## trigonal AlLa2Pd6 in No. 164, (10-10) surface plane, 14.9 Å thick film
SevenNet-l3i5 (machine-learned potential) results
γ_surf: 0.94 J/m²

## cubic AlBa2O6Ru in No. 225, V_{O}^×, supercell size: 30 atoms, reference: pure elements
PBEsol results
remark: not the ground state; doubtful: two programs disagree under PBEsol
ΔEf: 3.63 eV

## double perovskite CrMn2O6Sb
HISS results
remark: not the ground state
calculated max. energy gap near EF: 4.310 eV
calculated E_gap (HOMO-LUMO): 4.310 eV
max. atomic spin moment ms: 4.433 μ_B
experimental value: ordered moment 4.8 μB (for Mn, 2 K, neutron powder diffraction)

## orthorhombic AgF2 (argentic fluoride) in No. 60, (010) surface plane, 5.3 Å thick film
HISS+SOC results
remark: doubtful: it includes the strain energy of another functional's geometry
γ_surf: 0.71 J/m²

## scheelite-type CaMoO4 in I41/a, Pb substituting for Mo, 1 in 8
PBEsol results
substitutional energy: 9.46 eV

## trigonal CdHgTe3Zn in No. 156, (11-20) surface plane, 9.0 Å thick film
HSE06@PBE results
valence band maximum below the vacuum level: 5.59 eV

## hexagonal B2Ir3Lu in No. 191
AM05 results
electronic density of states near the Fermi level (within about 0.4 eV): 0.331 states/eV per atom

## tetragonal CuNi4Pt5 in No. 123, (110) surface plane, 7.6 Å thick film
LDA results
calculated Eg: 0.00 eV

## MnAl3 in P42/mnm, (100) surface, 12.4 Å film
PBEsol results
electronic density of states near the Fermi level (within about 0.2 eV): 0.524 states/eV per atom
spin polarisation in the vicinity of the Fermi level: 29.75 %
max. atomic spin moment ms: 2.457 μ_B

## tetragonal CuIn3La in No. 107, (100) surface plane, 4.5 Å thick film
WC results
remark: doubtful: it includes the strain energy of another functional's geometry
γ_surf: 1.00 J/m²

## MnCo2Al3 in P4/mmm, neutral Al vacancy (14-fold site), 24-atom cell
PBEsol results
electronic density of states near the Fermi level (within about 0.4 eV): 0.545 states/eV per atom
spin polarisation in the vicinity of the Fermi level: -23.38 %
net magnetic moment of the simulation cell (spin only): 8.9 μ_B
max. atomic spin moment ms: 2.313 μ_B

## rhombohedral ordered Ba0.5Sr0.5Se0.5Te0.5 in No. 160, (11-20) surface plane, 11.6 Å thick film
PBEsol results
electron affinity: 2.56 eV

## cubic PtN2 (platinum dinitride) in No. 205, Cr_{Pt}, on 1 of 8 sublattice sites
r2SCAN results
substitutional energy: -1.26 eV

## InGa2V3C3Ge3, sheet
PBEsol results
ΔHf: 0.27 eV per atom

## rhombohedral BiO12Y6 in No. 148, S_{O} (3-fold site), 8.33% S doping
HSE06 results
electronic density of states near the Fermi level (within about 0.4 eV): 0.120 states/eV per atom

## NbNi2, slab cut parallel to the (001) plane, ≈11-Å-thick layer, indices in the ordered crystal's lattice basis
EV93 results
electronic density of states near the Fermi level (within about 0.2 eV): 0.692 states/eV per atom